crystal & space group & observed & theory & volume [Å³/atom] \\
\hline
Ta3HfSb4 & R3 & - & PET-OMat-S (machine-learned potential) & 20.7 \\
Lu4Ba3O9 & R32 & Lu4Ba3O9 (R3): volume = 16.24 Å³/atom (diffraction) & r2SCAN & 16.3 \\
ZrAgSn2 & P4/mmm & - & HSE06 & 21.4 \\
Sn4Ir & P4/nbm & Sn4Ir (I41/acd): volume = 22.66 Å³/atom (diffraction) & PBEsol & 22.6 \\
LaYSeS & R3m & - & r2SCAN & 24.7 \\
WTiZrSi2 & Cmmm & - & HSE06 & 15.8 \\
Pt3W2ReHf6 & Cmmm & - & HSE06 & 18.0 \\
Ni6Ge2Si & P-62m & - & MACE-MPA-0 (machine-learned potential) & 11.6 \\